Simulation summary

## Fe2Pd3CuAl6 [P4/mmm]
r2SCAN results
bulk modulus: 150 GPa

## Pt3HgCd2 [Cmcm]
r2SCAN results
bulk modulus: 160 GPa

## Co₂B₆O₁₂ClF₂N [P3]
r2SCAN+U+rVV10 results
theoretical least direct gap: 3.05 eV

## Mn3Co6Ge2P [Immm]
r2SCAN results
net moment: 1.33 μB/atom

## Mg2ZrO3 [P63/mmc]
r2SCAN results
theoretical least direct gap: 1.33 eV

## CuCo₂Ge₃ [Pmc2₁]
r2SCAN results
net moment: 0.00 μB/atom

## AlNi₂BiO₆ [Pnma]
r2SCAN+U+rVV10 results
net moment: 0.00 μB/atom

## Na₂BeO₂ (sodium beryllate) [C2/m]
r2SCAN results
bulk modulus: 45 GPa

## V2MnH6 [I4/mmm]
r2SCAN results
largest atomic moment: 3.37 μB
magnetisation: 0.00 T
size of the spin polarisation at Fermi level: 0.00 %
lead of parallel spins over the best other order: -104 meV per magnetic atom

## MoAl₂O₆ [P4₂/mcm]
r2SCAN results
energy of formation: -2.61 eV/atom

## MoZn₃O₆ [P2]
r2SCAN results
energy of formation: -1.81 eV/atom

## GaNi₃P₃ [Imm2]
r2SCAN+rVV10 results
energy of formation: -0.46 eV/atom

## SiTe₃ [P2₁/c]
r2SCAN+rVV10 results
theoretical band gap: 0.78 eV

## CaBi2 [Cmcm]
the learned potential PET-MAD, at its own relaxed structure and not DFT's results
volume in a learned potential, at its own relaxed structure: 31.34 Å³ per atom
formation energy in a learned potential, at its own relaxed structures: -0.626 eV per atom
energy above rivals in a learned potential, at its own relaxed structures: -1 meV per atom
lab value: volume 30.82 Å³/atom (diffraction)

## V₄Al₈BaO₁₇ [P6₃/mmc]
r2SCAN+U results
bulk modulus: 165 GPa

## CoHf₂SrP₄ [P2/m]
r2SCAN results
energy of formation: -1.05 eV/atom

## Hf₂CdSrO₆ [Pmn2₁]
DD-r2SCANH with spin-orbit coupling results
excess of the least direct gap over the band gap by DD-r2SCANH: 0.02 eV

## TaInS₄ [P2/c]
r2SCAN+rVV10 results
volume: 21.3 Å³/atom

## Ti₇B₁₂ [Immm]
r2SCAN results
energy of formation: -1.07 eV/atom

## Cu₃Si (tricopper silicide) [I4/mmm], spin-restricted
r2SCAN results
density: 7.82 g/cm³
cohesive energy: 4.13 eV/atom
states at Fermi level: 0.289 per eV per atom

## Ag₂Pd₅Si₃ [P1]
r2SCAN results
density: 9.28 g/cm³
energy above competing phases: 36 meV/atom
cohesive energy: 4.50 eV/atom
states at Fermi level: 0.18 per eV per atom

## VPdSi [Pnma]
r2SCAN results
net moment: 0.00 μB/atom

## AlNbTi₂ [Pm]
r2SCAN results
shear modulus: 58.6 GPa
Young's modulus: 153 GPa

## MnLiSBr [Pmn2₁]
LDA+U, by the generalised Bloch theorem results
period of the spin spiral, by the generalised Bloch theorem: 11 Å

## Pd₅Li₂Te [I4/mmm]
r2SCAN results
shear modulus: 48 GPa
Young's modulus: 126 GPa

## SrY2NiO5 [Pna21]
r2SCAN+U results
largest atomic moment: 1.61 μB
magnetisation: 0.00 T
lead of parallel spins over the best other order: -2 meV per magnetic atom

## Nb₂MnLi₂O₅ [R3m]
r2SCAN+U results
density: 5.52 g/cm³
energy above competing phases: 51 meV/atom

## BiMg₃As₂P [P3m1], spin-restricted
r2SCAN+rVV10 results
energy of formation: -0.55 eV/atom

## Co₂LaAs₃ [Pbcm]
r2SCAN+rVV10 results
volume: 17.3 Å³/atom

## BeCo₄Si₈ [Cmmm]
r2SCAN results
energy of formation: -0.29 eV/atom

## Mn₂Ti₃N [R32]
r2SCAN results
largest atomic moment: 3.23 μB
magnetisation: 0.00 T
size of the spin polarisation at Fermi level: 0.00 %
lead of parallel spins over the best other order: -106 meV per magnetic atom

## Al₂Co₅Ca₃Si₅ [Imm2]
r2SCAN results
volume: 15.6 Å³/atom